In experiments on LaLuO3 (Pnma), the optical gap is 5.6 eV (at an unstated temperature, on a single crystal). HSE06 gives orthorhombic lanthanum lutetium oxide a theoretical band gap of 6.4 eV.
r2SCAN gives Sr₂CaBN₃ in P4/mmm an enthalpy of formation of -1.1 eV/atom.
r2SCAN gives Fe3Ni13 in P-6m2 an enthalpy of formation of -0.1 eV/atom.
HSE06 gives CdGaAlSe₄ in I4̄ an atomic volume of 26 Å3/atom.
HSE06+D3 gives 4H-lead iodide in P6₃mc a magnetic moment per atom of 0.0 Bohr magnetons per atom.
a photodiode's simulation (drift-diffusion, with HSE06's gap and carriers and r2SCAN's spectrum) gives stannite-type silver zinc tin sulfide (remark: for evenly absorbed light, since the calculation absorbs none) a photodiode 3 dB bandwidth of 3.24 GHz and a J_sat of 473.7 A/cm².
Measurements on CaCrO3 (Pnma) find an ordered moment of 1.38 μB (orthorhombic GdFeO3-type perovskite, powder, for Cr, 1.8 K, zero-field muon spin rotation). PBEsol predicts that CaCrO3 in Pnma has a largest local moment of 1.35 μB, a saturation magnetization of 0.00 T, an abs(P(E_F)) of 0.00 % and an energy of the lowest non-ferromagnetic order relative to the ferromagnetic state of -73 meV per magnetic atom.
r2SCAN predicts that a (210)-oriented surface of TaTc in Pm3̄m has a surface energy per unit area of 3.5 J/m².
r2SCAN gives Sc6Bi5Te in C2/m an enthalpy of formation of -0.9 eV/atom.
Boltzmann equation in r2SCAN predicts that CdAl4As4S in Cm (temperature: 300, grain: 20) has an isotropic average of the lattice thermal conductivity tensor at room temperature (Boltzmann transport, r2SCAN meta-GGA) of 11.78 W m⁻¹ K⁻¹, a worst-direction phonon thermal conductivity k_ph at room temperature (Boltzmann transport, r2SCAN) of 9.44 W m⁻¹ K⁻¹, a r2SCAN Boltzmann-transport lattice thermal conductivity anisotropy (highest/lowest direction) at room temperature of 1.63, a ⟨Γ/ω⟩ (phonon BTE, r2SCAN, 300 K) of 0.61 %, a fraction of the phonon thermal conductivity carried by interband tunneling at room temperature (r2SCAN BTE) of 0.63 % and a r²SCAN κ_l,avg at room temperature and grain size d = 20 nm of 2.66 W m⁻¹ K⁻¹.
AMSET (on r2SCAN's bands) predicts that scheelite-type zirconium germanate has a photodiode electron mobility μ_n of 32.8 cm2/V·s and a hole mobility in the photodiode of 8.6 cm2/V·s.
r2SCAN predicts that Ca3GaN3 in P63/m has a magnetic moment per atom of 0.0 Bohr magnetons per atom.
r2SCANh gives MgSnAsP in Cc a theoretical E_g (direct) of 1.84 eV, a theoretical band gap with SOC of 1.80 eV, a theoretical density of 3.96 g/cm³ and an energy above the convex hull of competing phases of 2 meV per atom.
r2SCAN with the gap of HSE06, with independent particles predicts that Be2GeSiN4 in I-4 has a 193 nm k value of the film of 0.17 and a thin-film refractive index (n) at λ = 193 nm of 2.66.
r2SCAN gives the (11-23) surface of huntite-type YGa3(BO3)4 in R32 a surface energy per unit area of 1.2 J/m².
r2SCAN predicts that Ti₂Cu in I4/mmm has a line resistivity at 8 nm linewidth and 300 K (square cross-section, r2SCAN with any spin-orbit coupling correction) of 44.5 μΩ·cm, an electron Drude lifetime τ_D at room temperature from r2SCAN, with spin–orbit correction if any of 14.5 fs, a r2SCAN Ziman electron-phonon resistivity at 77 K, SOC-corrected where applicable of 4.19 μΩ·cm, a plasma energy ħω_p calculated with r2SCAN, including any SOC shift of 3.55 eV, a temperature coefficient of the phonon-limited resistivity at room temperature (r2SCAN, with any spin-orbit correction) of 0.366 % per K and a resistivity along the most resistive direction divided by that along the least resistive (r²SCAN, any spin-orbit correction included) of 1.13.